First-principles data

DFT (r2SCAN) gives CsPr₃Ru₄Ir₄Si₈ in P4/mmm an incompressibility of 90 GPa.

derived from HSE06, and from the study of self-trapping (r2SCAN, with the carrier's self-interaction removed), with any spin-orbit correction predicts that K₅NaLiAl₃Ge₂O₁₂ in P1 has a calculated band gap (including any spin-orbit correction) minus the self-trapped hole level depth of 2.38 eV.

DFT-LDA gives the (0001) surface of Zr7W2Ge2C8 in P63/mmc an E_surf of 1.4 J/m².

DFT (r2SCAN) predicts that MgHf₂ZrC₂N₂ in I4/mmm has a volume of 12 A^3/atom.

DFT (r2SCAN) gives a (010)-oriented surface of Cu₂SiSe₃ in Imm2 a work function Φ of 4.5 eV.

DFT (r2SCAN) predicts that the neutral V_N defect in Mn₄MoN₅ in I4/m has a ΔM_tot per vacancy of 0.11 μ_B.

r2SCAN+U gives MnO in P63/mmc an enthalpy of formation of -2.0 eV per atom. As measured, MnO (Fm-3m) has a formation enthalpy of -385.2 kJ/mol, or -1.996 eV/atom (powder, tabulated thermochemical value).

DFT (PBEsol) predicts that a (131)-oriented surface of Rh₃In₅AlTe in Fmm2 has an E_surf of 1.1 J/m².

DFT (r2SCAN) gives V₂W₂IrPt₃ in I4̄m2 a net spin moment of 0.0 μB per atom.

DFT (r2SCAN) predicts that ScIr7 in Fm-3m has a volume of 15 A^3/atom.

r2SCAN+rVV10 predicts that Nd₂Zn₂I in P6₃/mmc has an average surface energy of the equilibrium crystal shape of 0.82 J/m², a Wulff area fraction of the main facet family of 34 %, a degree of flatness of the equilibrium particle shape of 1.89, a crystal elongation from the Wulff construction of 1, a sphericity (Wulff construction) of 0.90 and a formation energy at a particle size of 5 nm of -0.559 eV per atom.

DFT (r2SCAN) gives a (001)-oriented surface of Tl₂Pd₃S₄ in Fmmm an E_surf of 0.1 J/m².